formula  symmetry  case  functional  remark  result  lab value
AgInSTe  P1  -  PET-OMat-S (machine-learned potential)  -  V/N 30 Å^3/atom  -
Zr6TiGeO16  C2  -3.6% biaxial strain parallel to (001), zero out-of-plane strain  PBE  -  direction-averaged hole mass m_h (harmonic mean) 1.828 mₑ; total energy per atom referenced to zero strain 43.93 meV atom⁻¹; mean in-plane stress σ_∥ (positive = tensile) -18.44 GPa  -
hexagonal lithium zinc antimonide  -  at a pressure of 6 GPa  r2SCAN+rVV10  -  V/N 18 Å^3/atom  -
trilithium phosphide  Fm-3m  -  r2SCAN+D3(BJ)  -  V/N 13 Å^3/atom  Li3P (P63/mmc): volume 14.63 Å³/atom (167 K, diffraction)
YGa3O6  R3  -  HSE06@PBE  -  calculated bandgap 4.2 eV  -
cubic diamond (carbon)  -  biaxially strained by +1% in the (111) plane  PBE  -  total energy per atom referenced to zero strain 3.554 meV atom⁻¹; mean in-plane stress σ_∥ (positive = tensile) 11.99 GPa  -
W2S3Se  -  atomically thin sheet  HSE06  doubtful  electron affinity (EA) 3.7 eV  -
Ag5Cu2In5  P3m1  -  LDA  -  density of states N(E) averaged over approximately E_F ± 0.4 eV 0.349 states/eV per atom  -
ZrPtS4  P2/m  -  GW (G₀W₀@LDA)  doubtful: the step to a band edge, which was taken from another method's bands, may not hold here  calculated smallest valence-to-conduction band gap at the same k-point 1.242 eV  -
Zr3Co3Ge2Si  P-62m  -  PET-OMat-S (machine-learned potential)  -  C44 110.9 GPa; ν (Hill average) 0.291; longitudinal sound velocity v_l (polycrystalline) 5.858 km/s; polycrystalline transverse sound velocity 3.179 km/s; Debye temperature from elastic constants 425.4 K  -
VNbCN  P4/mmm  +2.4% biaxial strain in the (001) plane  PET-OMAD-S (machine-learned potential)  -  total energy per atom referenced to zero strain 21.95 meV atom⁻¹; mean in-plane stress σ_∥ (positive = tensile) 14.26 GPa  -
HfTiV2N4  P2/m  -  PBE  doubtful: it includes the strain energy of another functional's geometry  formation enthalpy -1.4 eV/atom  -
B3 aluminium phosphide  -  +2.4% biaxial strain parallel to (110), zero out-of-plane strain  GFN1-xTB (tight binding)  -  total energy per atom referenced to zero strain 12.03 meV atom⁻¹; mean in-plane stress σ_∥ (positive = tensile) 3.562 GPa  -
VTaTiC3  P3m1  -  r2SCAN  doubtful: it includes the strain energy of another functional's geometry  formation enthalpy -0.8 eV/atom  -
KCu4Se3  P4/mmm  -  r2SCAN+rVV10  doubtful: it includes the strain energy of another functional's geometry  formation enthalpy -0.5 eV/atom  -
Fe2Ni  C2/m  biaxially strained by +0.5% in the (001) plane  PBEsol  -  first-shell Fe bond distance (max.) 2.557 Å; lattice strain perpendicular to the (001) planes -0.564 %  -